Computed values

When SnZnS2 (P4mm) is calculated with rev-vdW-DF2 (remark: without LO-TO splitting), the top optical phonon is 276 cm-1.
When TaN (P-62m) is calculated with PW91, the volume is 11.5 Å³/atom. When it is measured, the volume is 11.34 Å³/atom (diffraction).
When Ta2W2CN3 (Cm) is calculated with PBEsol, the density of states within about 0.2 eV of the Fermi level is 0.473 states/eV per atom.
We ran GW (G0W0@PBE) on lanthanum yttrium oxide (LaYO3) (P3m1) and found that its computed smallest direct gap is 6.120 eV.
We ran PBEsol on a 2D sheet of Mo2S3Se and found that its mean electron mass is 0.53 m_e.
When chromium diselenide (CrSe2) (P6_3/mmc) is calculated with r2SCAN+rVV10, the energy of formation is -0.43 eV/atom.
We ran PBEsol on RuSi2 (Fm-3m) and found that its volume is 14.9 Å³/atom.
We ran PBEsol on InSbSe4 (Cmmm) and found that its volume is 27.5 Å³/atom.
We ran PBEsol on SbPbS2 (P6_3/mmc) and found that its energy of formation is -0.10 eV/atom.
We ran MEAM (force field) on Fe (I4/mmm) (-1% biaxial strain in the (100) plane) and found that its volume is 11.6 Å³/atom. Experimentally, unstrained Fe (Im-3m) has a volume of 11.78 Å³/atom (diffraction).
We ran GW (G0W0@LDA) on K3Cl2I (P-6m2) (at 4 GPa) and found that its computed smallest direct gap is 5.569 eV.
When Nb3TiO8 (C222) is calculated with PBEsol, the energy of formation is -2.74 eV/atom.
We ran SevenNet-0 (machine-learned potential) on hexagonal close-packed nickel (at 4.5 GPa) and found that its volume is 10.6 Å³/atom. Experimentally, Ni (Fm-3m) at ambient pressure has a volume of 10.94 Å³/atom (diffraction).
We ran PBE on In3P2As (Imm2) (+1.5% uniaxial strain along [100]) and found that its energy relative to the unstrained cell is 1.439 meV/atom and its uniaxial stress, positive in tension is 1.111 GPa.
When CrTaC2 (P4/mmm) is calculated with PET-OMat-S (machine-learned potential), the elastic constant C44 is 122.5 GPa.
When BaSrRu2O6 (Pmma) (Pmma order with 67% unlike pairs) is calculated with PBEsol, the density is 7.099 g/cm³, the mean distance to the nearest neighbour is 2.097 Å, the lattice constant a is 7.876 Å, the lattice constant b is 5.555 Å and the lattice constant c is 5.593 Å.